DFT results

rhombohedral BiFeO3 (R3c)
functional: r²SCAN
maximum spin magnetic moment on a single atom: 3.881 Bohr magnetons
experiment: ordered moment = 3.9 μB (for Fe, give or take 0.2, including the spin that spreads onto neighbouring oxygen, at 5 K, by inelastic neutron scattering, on a single crystal)

Fe-Pd-Ni compound Fe4Pd4Ni (I4/mmm), (100) face, 8.0 Å film
functional: PET-OMat-S (machine-learned potential)
surface energy γ: 1.78 J m⁻²

Ti2Pd2GaSb (I-42d)
functional: DFT-LDA
remark: doubtful
effective mass of electrons: 0.96 m_0

Mg-Pd-Au compound Mg3PdAu (Cmcm)
functional: HSE
theoretical bandgap energy: 0.00 eV

SnH2F2 (P2_1), substitutional indium impurity at the tin site (In_Sn), 1 in 6
functional: DD-RSH-CAM
remark: doubtful: differences from other cells or methods may come from unequal k-meshes, smearings or other settings
maximum spin magnetic moment on a single atom: 0.218 Bohr magnetons

Ca-Ru-Sn compound CaRuSn (P4/nmm), (100) face, 9.0 Å film
functional: PET-OMAD-S (machine-learned potential)
surface energy γ: 1.20 J m⁻²

Tl3In3Ga2C6 (thallium indium gallium carbide) (Pm)
functional: PET-MAD-S 1.6 (machine-learned potential)
volume: 17.1 Å^3/atom

Sc-Ir-Bi compound ScIrBi (F-43m), (110) face, 11.3 Å film
functional: GGA-PBEsol
N(E) within ~0.2 eV of E_F: 0.771 states/eV per atom

W-Ir-Ga compound WIr2Ga (P4/mmm), (110) face, 6.0 Å film
functional: r2SCAN+SOC
E_vac − E_F: 4.87 eV

SnPt2S2Se4 (C2/m)
functional: rVV10
lowest zone-center optical phonon frequency (negative if imaginary): 68.92 cm-1

La2AgCu3As4 (lanthanum silver copper arsenide) (C222), substitutional germanium impurity at the arsenic site (Ge_As) (site 2 of 3), 1 in 12
functional: r2SCAN+SOC
remark: doubtful: it includes the strain energy of another functional's geometry
substitution energy: 0.36 eV

ScPdSi (scandium palladium silicide) (Pnma), (001) face, 3.7 Å film
functional: PBEsol+DMFT
max. long-lived d moment (PM state): 0.022 Bohr magnetons
largest instantaneous d-electron local moment: 0.739 Bohr magnetons
m*/m_band: 1.008

Hf2PdSi2 (hafnium palladium silicide) (C2/m), (100) face, 13.4 Å film
functional: r²SCAN
avg. NN distance r_NN: 2.526 Å
vertical distance between the film's topmost and bottommost nuclei: 12.70 Å
shortest interatomic contact: 2.334 Å

fluorite-type PtSn2 (Fm-3m), substitutional gold impurity at the tin site (Au_Sn), 1 in 16
functional: HSE
N(E) within ~0.4 eV of E_F: 0.284 states/eV per atom

metacinnabar (HgS), substitutional niobium impurity at the mercury site (Nb_Hg), 1 in 16
functional: r²SCAN
remark: doubtful: the moment doesn't fit the electron count, so bands are partly filled on this k-mesh
theoretical electronic gap between occupied and empty levels: 0.000 eV

Cd2Hg8Se3S5Te2 (C2)
functional: r²SCAN
ρ_calc: 7.176 g cm⁻³
avg. NN distance r_NN: 2.609 Å
a-axis length: 6.147 Å
unit cell dimension b: 30.40 Å
cell parameter along the c axis: 6.147 Å
interaxial angle β in the conventional cell: 90.00 degrees

BeHgS2 (beryllium mercury sulfide) (R3m), (11-20) face, 9.3 Å film
functional: r²SCAN
valence band maximum below the vacuum level: 5.92 eV

K7NbAs4 (potassium niobium arsenide) (Pmn2_1), neutral vacancy on the potassium sublattice (V_K) (3-fold site), 24-atom cell
functional: HSE
theoretical largest energy gap near the Fermi level: 1.343 eV
theoretical electronic gap between occupied and empty levels: 0.414 eV
total spin moment per cell: 1 Bohr magnetons
maximum spin magnetic moment on a single atom: 0.170 Bohr magnetons
experiment: undoped K7NbAs4 (Pmn21): band gap = 1.8 eV

MnCo2Ge (manganese cobalt germanide) (P4/mmm), substitutional silicon impurity at the germanium site (Si_Ge), 25% Si
functional: AM05
N(E) within ~0.4 eV of E_F: 0.492 states/eV per atom
DOS spin polarization near E_F: 41.51 %
total spin moment per cell: 19.96 Bohr magnetons
maximum spin magnetic moment on a single atom: 2.951 Bohr magnetons

Si5GeSn4 (Imm2), neutral tin-on-silicon antisite (Sn_Si) (site 5 of 5), 30-atom cell, from the pure elements
functional: r²SCAN
E_f: -0.04 eV

BaCaHf2O6 (barium calcium hafnium oxide) (Imm2), neutral vacancy on the oxygen sublattice (V_O) (site 3 of 3), 30-atom cell, from the pure elements
functional: r2SCAN+rVV10
E_f: 7.14 eV

Y-Rh-Ga-Al compound YRh4Ga2Al (R-3m), (10-10) face, 3.7 Å film
functional: HSE12s
remark: doubtful: it includes the strain energy of another functional's geometry
surface energy γ: 1.86 J m⁻²

CaAg2S2 (calcium silver sulfide) (P-3m1), (11-20) face, 10.3 Å film
functional: HSE
surface energy γ: 0.61 J m⁻²

TiNb3CN3 (R3m)
functional: r2SCAN+SOC
remark: doubtful: it includes the strain energy of another functional's geometry
E_f: -1.24 eV per atom

Cs2NaVI6 (cesium sodium vanadium iodide) (P-3m1), neutral sodium self-interstitial (Na_i), 30-atom cell
functional: HSE
total spin moment per cell: 7 Bohr magnetons
maximum spin magnetic moment on a single atom: 2.776 Bohr magnetons

Sr3Al2O6 (I4/mmm), S substituting for O (next to 2 Al), 1 in 24
functional: BLYP
remark: doubtful: it includes the strain energy of another functional's geometry
substitution energy: 4.52 eV

Rb2ZnPo2 (Ibam), substitutional gallium impurity at the zinc site (Ga_Zn), 1 in 6
functional: GGA-PBEsol
remark: doubtful: the moment doesn't fit the electron count, so bands are partly filled on this k-mesh
total spin moment per cell: 0.889 Bohr magnetons
maximum spin magnetic moment on a single atom: 0.160 Bohr magnetons

TiVAs (titanium vanadium arsenide) (P4/nmm)
functional: GGA-PBEsol
remark: without LO-TO splitting
highest Γ-point phonon frequency: 316 cm-1

InGa5S6 (indium gallium sulfide) (P3m1), substitutional cadmium impurity at the indium site (Cd_In), 1 in 4
functional: HSE06+D3(BJ)
theoretical largest energy gap near the Fermi level: 1.878 eV
total spin moment per cell: 1 Bohr magnetons
maximum spin magnetic moment on a single atom: 0.103 Bohr magnetons

NiSbAs (Pmn21), (110) surface, 8.9 Å film
functional: SCAN+rVV10
remark: doubtful: it includes the strain energy of another functional's geometry
surface energy γ: 0.83 J m⁻²

Au-Ag compound Au4Ag (C2/m)
functional: SevenNet-l3i5 (machine-learned potential)
remark: doubtful
Hill shear modulus: 14.30 GPa
Young's modulus (Voigt–Reuss–Hill average): 41.32 GPa
VRH Poisson's ratio: 0.445
polycrystalline longitudinal sound velocity: 2.967 km/s
polycrystalline transverse sound velocity: 0.933 km/s
Debye temperature from elastic wave velocities: 120.5 K

Ag2CuInS4 (silver copper indium sulfide) (I-4), (100) face, 8.4 Å film
functional: HSEsol
N(E) within ~0.2 eV of E_F: 0.271 states/eV per atom